First-principles data

Ba3V2O8 (R-3m), at 8 GPa | r2SCAN | volume: 14.6 Å³/atom; vs measured: Ba3V2O8 (R-3m) at ambient pressure: volume 15.88 Å³/atom (diffraction)
stannite Cu2CdSiTe4 (I-42m), +1.5% biaxial strain in the (001) plane | r2SCAN | volume: 28.3 Å³/atom
cubic AlCu<sub>2</sub>Pt (F-43m, no. 216) | PBEsol | volume: 13.0 Å³/atom
orthorhombic Ti<sub>2</sub>Si<sub>3</sub>C<sub>5</sub> (Imm2, no. 44) | PBEsol | lattice constant a: 3.145 Å | lattice constant b: 16.31 Å | lattice constant c: 4.412 Å | density: 3.524 g/cm³ | mean distance to the nearest neighbour: 1.915 Å
HfV5C3N3 (P3m1) | MACE-MPA-0 (machine-learned potential) | elastic constant C44: 105.3 GPa | Poisson's ratio (Hill average): 0.308 | longitudinal speed of sound in a polycrystal: 7.541 km/s | transverse speed of sound in a polycrystal: 3.973 km/s | elastic Debye temperature: 627.4 K
cubic InRuBa<sub>2</sub>O<sub>6</sub> (Fm-3m, no. 225), (111) plane strained biaxially by +1% | HSE06 (remark: not the ground state) | lattice constant a: 8.222 Å | density: 7.010 g/cm³ | mean distance to the nearest neighbour: 2.158 Å | shortest distance from In to its first shell of neighbours: 2.160 Å | longest distance from In to its first shell of neighbours: 2.160 Å | strain normal to the (111) plane: -0.721 %
In4AlP4As (Imm2), +3% biaxial strain in the (010) plane, other dimensions held | r2SCAN | lowest optical phonon at the zone centre (negative if imaginary): 52.96 cm⁻¹
orthorhombic VTi<sub>2</sub>Si<sub>3</sub> (Amm2, no. 38), at 12 GPa | optB86b-vdW | volume: 13.0 Å³/atom